Computed values

Within PBEsol, RbVF3 in Pm-3m is found to have a highest spin moment of any atom of 2.516 μB.
Within LAK, cobalt rhodite in I41/amd is found to have a highest spin moment of any atom of 2.620 μB. As measured, CoRh2O4 (Fd-3m) has an ordered moment of 3.11 μB (for Co, at 4 K, by neutron diffraction, on a powder).
Within r²SCAN, sidorenkite (Na3MnCPO7) is found to have a highest spin moment of any atom of 4.560 μB.
L10 iron platinum(110) in P4/mmm (11.4 Å thin film) was studied in PBEsol, where its highest spin moment of any atom equals 3.055 μB.